DFT results

Formula	Symmetry	System	Theory	Remark	Result	measured
hafnium(IV) iodide	P-1, #2	neutral interstitial H atom (Hᵢ), 30 atoms per supercell	DD-r2SCANH	-	calculated width of the largest electronic gap close to E_F 2.367 eV; calculated E_LUMO − E_HOMO 0.619 eV; total spin moment m_s of the cell 1 μB; highest spin moment of any atom 0.313 μB	-
RbGdTe4	P4/nbm	-	HISS	-	calculated width of the largest electronic gap close to E_F 1.009 eV; calculated E_LUMO − E_HOMO 1.009 eV; highest spin moment of any atom 7.099 μB	-
vacancy-ordered double perovskite Cs2TeBr6	Fm-3m	neutral Br vacancy, 36-atom cell	HSE12s	-	calculated width of the largest electronic gap close to E_F 1.441 eV; calculated E_LUMO − E_HOMO 1.441 eV; total spin moment m_s of the cell 1 μB; highest spin moment of any atom 0.471 μB	undoped Cs2TeBr6 (Fm-3m): optical gap 2.68 eV (powder, UV-visible absorption)
Mg₂SSe₄Zn₃	R3m, #160	Cd atom occupying a Mg lattice site (CdMg) (site 2 of 2), site fraction 1/8	r2SCAN+rVV10	-	calculated width of the largest electronic gap close to E_F 2.103 eV; calculated E_LUMO − E_HOMO 2.103 eV	-
LiN₄NbSc₂	Fmm2, #42	Zr atom occupying a Sc lattice site (ZrSc), site fraction 1/8	r²SCAN	-	calculated width of the largest electronic gap close to E_F 0.844 eV; calculated E_LUMO − E_HOMO 0.000 eV	-
PbRb₄SnZn₂	Amm2, #38	neutral Sn on the Pb site (SnPb), 32 atoms per supercell	r2SCAN+rVV10	-	calculated width of the largest electronic gap close to E_F 0.613 eV; calculated E_LUMO − E_HOMO 0.613 eV	-
Ga₇InPSb₇	Cm, #8	-	r²SCAN	-	calculated width of the largest electronic gap close to E_F 0.388 eV; calculated E_LUMO − E_HOMO 0.388 eV	-
Al₂GaInP₄	I-42m, #121	Sn atom occupying an Al lattice site (SnAl), site fraction 1/16	r²SCAN	-	calculated width of the largest electronic gap close to E_F 1.936 eV; calculated E_LUMO − E_HOMO 0.000 eV	-
Ca₂Ga₂O₅	Ima2, #46	Zr atom occupying a Ga lattice site (ZrGa) (4-fold site), site fraction 1/8	HSE06	-	calculated width of the largest electronic gap close to E_F 3.583 eV; calculated E_LUMO − E_HOMO 0.000 eV	-
Al8AsSb7	P3m1	P substituting for Sb (site 2 of 7), 1 in 21	DD-r2SCANH	-	calculated width of the largest electronic gap close to E_F 1.207 eV; calculated E_LUMO − E_HOMO 1.207 eV	-
copper selenophosphate	Pmn2₁, #31	Hf atom occupying a Cu lattice site (HfCu) (site 1 of 2), site fraction 1/12	HSE06	-	calculated width of the largest electronic gap close to E_F 0.356 eV; calculated E_LUMO − E_HOMO 0.000 eV	undoped Cu3PSe4 (Pmn21): band gap 1.4 eV (powder, 295 K, diffuse reflectance)
H3OBr	-	neutral Br vacancy in a sheet, 35-atom cell	HISS	-	calculated width of the largest electronic gap close to E_F 4.155 eV; calculated E_LUMO − E_HOMO 1.778 eV; total spin moment m_s of the cell 1 μB; highest spin moment of any atom 0.027 μB	-
AlNaSe₂	C2/m, #12	-	mBJ	-	calculated width of the largest electronic gap close to E_F 4.636 eV; calculated E_LUMO − E_HOMO 4.636 eV	-
Si₅Sn₃	I-42m, #121	Ge atom occupying a Sn lattice site (GeSn) (site 1 of 2), site fraction 1/15	r²SCAN	-	calculated width of the largest electronic gap close to E_F 0.715 eV; calculated E_LUMO − E_HOMO 0.715 eV	-
Al₁₆As₅P₁₀Si	Cc, #9	two solute atoms far from each other	PBEsol	-	calculated width of the largest electronic gap close to E_F 1.356 eV; calculated E_LUMO − E_HOMO 0.000 eV	-
GeO₁₀Si₄	Cm, #8	S atom occupying an O lattice site (SO) (site 3 of 7), site fraction 1/20	HSE06	-	calculated width of the largest electronic gap close to E_F 5.540 eV; calculated E_LUMO − E_HOMO 5.540 eV	-
copper(II) selenate	C2/c, #15	-	LDA	doubtful	calculated width of the largest electronic gap close to E_F 1.272 eV	-
Co₂S₂₅	P1, #1	middle pair	DD-PBE0	doubtful	calculated width of the largest electronic gap close to E_F 0.965 eV	-
Cd5Hg3Se6Te2	P1	-	HSE06	-	calculated width of the largest electronic gap close to E_F 0.661 eV; calculated E_LUMO − E_HOMO 0.661 eV	-
HgMgS₂	P1, #1	-	HISS	-	calculated width of the largest electronic gap close to E_F 2.518 eV; calculated E_LUMO − E_HOMO 2.518 eV	-
KLaNaO₅Ta	P4/nmm, #129	Nb atom occupying a Ta lattice site (NbTa), site fraction 1/4	TASK	-	calculated width of the largest electronic gap close to E_F 5.337 eV; calculated E_LUMO − E_HOMO 5.337 eV	-
F₁₃KSb₄	I-4, #82	neutral Sb monovacancy (VSb), 36 atoms per supercell	r2SCAN+D3(BJ)-ATM	-	calculated width of the largest electronic gap close to E_F 2.317 eV; calculated E_LUMO − E_HOMO 1.356 eV	-
CaIrO3-type sodium trifluorozincate	-	-	PBEsol+D3(BJ)	-	calculated width of the largest electronic gap close to E_F 4.098 eV; calculated E_LUMO − E_HOMO 4.098 eV	-
Ba₂O₇Ta₂	Cmcm, #63	-	HSE06	-	calculated width of the largest electronic gap close to E_F 4.399 eV; calculated E_LUMO − E_HOMO 4.399 eV	-